Formula  Symmetry  Case  Theory  V/N [A^3/atom]  observed
HgMgSe2  P3m1  pressure: 1 GPa  LAK  28.4  -
rock-salt LiBr  Fm-3m  -  r²SCAN  20.8  volume 20.81 Å³/atom (diffraction)
W3MoO12  Cm  pressure: 5 GPa  PBEsol  13.6  -
InAlAsSb  P3m1  -  PBE  29.9  -
Sc6InSnC2  Fm-3m  uniaxial strain ∥ [110]: -1%  PBE  18.5  -
TaW  Amm2  -  EAM (force field)  16.8  -
Sr2MnCoO6  P4/mmm  -1% uniaxial strain along [110]  SevenNet-l3i5 (machine-learned potential)  12.0  -
Mg3PSb  P3m1  pressure: 2 GPa  PET-MAD-S 1.6+D3(BJ) (machine-learned potential)  21.4  -
antifluorite Na2Se  Fm-3m  +2% uniaxial strain along [001]  PBE  26.9  unstrained Na2Se (Fm-3m): volume 26.31 Å³/atom (diffraction)
ZrTiN  Cmmm  -  PET-OMAD-S (machine-learned potential)  13.8  -
YZn  R-3m  -  PBEsol  24.1  YZn (Pm-3m): volume 22.90 Å³/atom (diffraction)
cubic perovskite SrSnO3  -  uniaxial strain ∥ [111]: -1%  rigid-ion Morse (force field)  13.4  unstrained SrSnO3 (Pnma): volume 13.13 Å³/atom (diffraction)
NiAg2Al3  P4/mmm  ε_biax = +1.5% in the (001) plane  PBE  15.1  -
AgCu4NiSn2  Amm2  ε_biax = -0.5% in the (100) plane  MACE-MPA-0 (machine-learned potential)  15.0  -
Ti2C  Fd-3m  +0.8% biaxial strain in the (110) plane  PET-MAD-S 1.6 (machine-learned potential)  13.4  -
MgZn3O4  P3m1  +0.8% biaxial strain in the (0001) plane  rigid-ion Morse (force field)  11.8  -